First-principles data

Calculations on Al1 Mg1 Ni2 (space group #225) with DFT (PBEsol) yield a polycrystalline longitudinal sound velocity of 6.125 km s⁻¹, a vt (polycrystal) of 3.182 km s⁻¹ and a Debye temperature from elastic constants of 456.8 K.
With rev-vdW-DF2, we obtain for tin(II) bromide (SnBr2) (space group #62) (uniaxial strain ∥ [001]: +3%) a calculated band gap of 2.32 eV. In the lab, unstrained SnBr2 (Pnma) shows a band gap of 3.4 eV.
With SevenNet-l3i5 (machine-learned potential), we obtain for Co5 Pd1 (space group #123) ((110)-plane biaxial strain: +1.5%) an atomic volume of 12.0 Å³ per atom.
Calculations on Hg3 Mg2 Te5 (space group #119) with DFT (PBEsol) (remark: doubtful: the gap is so narrow that the bands may be inverted) yield an effective mass of electrons of 0.03 m0.
With optB88-vdW, we obtain for Au1 Cs2 H5 (space group #107) ((001)-plane biaxial strain: -1%) a calculated Eg (direct) of 1.327 eV.
Calculations on Cu4 Ga4 Hf1 Pd4 Ti2 Zr1 (space group #121) (at a pressure of 7.5 GPa) with OFR2 yield a mean density of states in a window of roughly ±0.4 eV centred on EF of 0.414 states/eV per atom.
Calculations on Mn3Si2Te6 (space group P-31c) (at 1.5 GPa) with DFT (PBEsol) (remark: not the ground state) yield a mean density of states in a window of roughly ±0.4 eV centred on EF of 0.572 states/eV per atom, a spin polarisation near the Fermi level of -9.74 % and a maximum atom-resolved spin moment of 3.754 μB. Experiment gives Mn3Si2Te6 (P-31c) at ambient pressure an ordered moment of 4.2 μB (single crystal, for Mn, 4 K, single-crystal neutron diffraction).
With HSE06+D3, we obtain for HgCl2 (space group P-3m1) (remark: doubtful: two programs disagree under rev-vdW-DF2) a calculated Eg (direct) of 3.473 eV and a total energy with respect to the Pnma structure of 57.72 meV/atom. Measurements on HgCl2 (Pnma) find a band gap of 4.4 eV.
With HISS, we obtain for Al2 Co3 Pt1 (space group #8) a magnetic moment of 0.94 μB/atom.
With r2SCAN meta-GGA, we obtain for Ca4PbO5 (space group I4) an effective mass of electrons of 0.97 m0.
Calculations on Al1 Mo2 Nb3 (space group #123) with r2SCAN meta-GGA yield a theoretical density of 8.213 g/cm³, an average distance from each atom to its closest neighbor of 2.772 Å, a lattice parameter a of 3.290 Å, a unit cell dimension c of 9.295 Å and an average distance from the Nb site to its 14 nearest neighbors of 2.980 Å.
With r2SCAN meta-GGA, we obtain for CsCl-type rhodium aluminide ((001)-plane biaxial strain: +0.75%) a theoretical density of 8.096 g/cm³, an average distance from each atom to its closest neighbor of 2.587 Å, a shortest Rh–neighbor distance in the first coordination shell of 2.587 Å, a distance from rhodium to the furthest atom in its first coordination sphere of 2.587 Å and an out-of-plane strain normal to (001) of -0.586 %. Experimentally, unstrained RhAl (Pm-3m) has a density of 8.1 g/cm³ (X-ray).
Calculations on SnCd3SeTe3 (space group Amm2) (+3% shear strain between [100] and [010]) with HSE06 hybrid DFT yield a calculated Eg (direct) of 1.416 eV, an elastic strain energy of 1.007 meV/atom and a shear component of the stress tensor of 0.327 GPa.
Calculations on C3 Hf2 O1 Ti2 (space group #166) (at a pressure of 15 GPa) with r2SCAN meta-GGA yield a mean density of states in a window of roughly ±0.2 eV centred on EF of 0.364 states/eV per atom, a Voigt–Reuss–Hill shear modulus of 189.1 GPa, a Hill Young's modulus EH of 467.2 GPa, an elastic stiffness c11 of 559.4 GPa, an elastic stiffness c12 of 165.7 GPa and an elastic stiffness c13 of 176.9 GPa.
Calculations on Hf3Pb2 (space group P4/mbm) with HSE06 hybrid DFT yield a mean density of states in a window of roughly ±0.2 eV centred on EF of 0.538 states/eV per atom.
Calculations on chalcopyrite CuGaSe2 (space group I-42d) with DFT (PBEsol) yield an atomic volume of 21.7 Å³ per atom. Experiment gives it a volume of 21.76 Å³/atom (293 K, diffraction).